Crystal & Space group & Case & experimental value & Theory & Remark & Result \\
\hline
PbUO4 & Pbcm, orthorhombic & (100) slab & - & band alignment (HSE06, as a correction to r2SCAN+rVV10) & - & HSE06 minimum band offset relative to rutile TiO2 -2.95 eV; HSE06 hole injection barrier from rutile TiO2 -2.95 eV; ΔE_c vs rutile TiO2 (HSE06, most stable face) 2.62 eV \\
Nb3SiTe6 & Pnma, orthorhombic & - & - & r2SCAN+rVV10 & - & elongation of the Wulff polyhedron 1.02; ECS flatness 4.3; area fraction of the dominant facet family in the Wulff shape 61 %; Wulff-averaged surface energy 0.42 J/m²; formation energy E_f of 5 nm NPs -0.442 eV atom⁻¹; Wulff shape sphericity Ψ 0.67 \\
FeSiB & Cmcm, orthorhombic & (151) slab, slab: large & - & RPBE & - & ΔE_H (RPBE) -0.051 eV \\
Cu2ZnSnTe2Se2 & C2, monoclinic & (100) slab & - & HSE06, as a correction to r2SCAN+rVV10 & - & ionization potential from the HSE06 hybrid functional 5.05 eV; HSE06 electron affinity of the most stable surface 4.26 eV \\
Sr2YbTaO6 & P21/c, monoclinic & - & - & DFT-HSE06 & - & computed band gap E_g 5.15 eV \\
Ti2VC2 & R-3m, rhombohedral & - & - & DFT-r2SCAN & - & crystal density 4.98 g/cm3; decomposition energy ΔE_d (compound minus competing phases) 116 meV/atom; cohesive energy of the solid 6.57 eV atom⁻¹; total density of states (TDOS) at E_F 0.61 per eV per atom \\
α-AgGaO2 & R-3m & - & band gap = 2.5 eV (3-layer polytype, powder, diffuse reflectance); AgGaO2 (Pna21): band gap = 2.2 eV (powder) & DFT-HSE06 & - & computed E_g^dir 3.39 eV; computed electronic band gap E_g with SOC included 1.99 eV \\
Fe7Ni2 & P-3m1, trigonal & - & - & DFT-r2SCAN & - & computed band gap E_g 0.00 eV \\
Ti16Sn3WO40 & P1, triclinic & - & - & DFT-r2SCAN & - & cell volume per atom 10.7 A^3/atom \\
TiV3O9 & C2/m, monoclinic & - & - & r2SCAN+U & the magnetic order is undecided & maximum atomic magnetic moment μ_max 0.70 μB; net magnetization 0.08 T; FM stabilisation energy against the most favourable competing order 0.0 meV per magnetic atom \\
Sr3ZnTa2O9 & P-3m1, trigonal & - & - & DFT-HSE06 & - & cell volume per atom 12.9 A^3/atom \\
La3TiBi5 & P63/mcm & - & - & r2SCAN+rVV10 & - & magnetization M 0.00 μB per atom \\
pyrite-type SnO2 & Pa-3, cubic & - & SnO2 (rutile, P42/mnm): formation enthalpy = -580 kJ/mol & r2SCANh & - & E_form -1.76 eV atom⁻¹ \\
Ta2Pd3Se8 & Pbam & - & - & DFT-r2SCAN & - & bulk modulus B 25 GPa \\
Cu3Au-type La3In & - & - & volume = 32.88 Å³/atom (diffraction) & DFT-r2SCAN & - & cell volume per atom 32.8 A^3/atom \\
Ta6Nb3Mo & P21/m, monoclinic & - & - & RPBE & - & ΔE_H (RPBE) -0.891 eV \\
LiNiCu2 & Cmmm, orthorhombic & (021) slab & - & the study of adsorption in HSE06 (starting from r2SCAN's structures) & - & E_ads of COOH (HSE06) -2.00 eV; HSE06 adsorption energy difference (COOH minus HCOO) 0.341 eV; E_ads of HCOO (HSE06) -2.34 eV \\
Ti2MoB2 & P4/mbm, tetragonal & (301) slab & - & DFT-r2SCAN & - & surface energy 3.11 J/m² \\
Ti7Ta8SnC16 & P-1, triclinic & - & - & DFT-r2SCAN & - & bulk modulus B 288 GPa \\
Cd4ZnS5 & R3m & - & - & DFT-r2SCAN & - & donor level depth E_C − E_D (hydrogenic model) 28.5 meV; donor Bohr radius 27.4 Å; static permittivity ε_s in the screened Coulomb potential of a point charge 9.2 \\
Sc2Si2O7 & P-1, triclinic & - & - & DFT-r2SCAN & - & bulk modulus B 175 GPa \\
Y4Ag3Ga & R-3m, rhombohedral & - & - & DFT-r2SCAN & - & E_form -0.42 eV atom⁻¹ \\
ScTi2N2 & R-3m, rhombohedral & - & - & r2SCAN+rVV10 & - & cell volume per atom 11.9 A^3/atom \\
M'-LuTaO4 & P2/c, monoclinic & Mo at the Ta position (Mo_{Ta}) & - & the study of a defect (r2SCAN, against HSE06's band edges) & - & defect formation energy for a midgap Fermi level, minimized over the allowed atomic chemical potentials -0.26 eV \\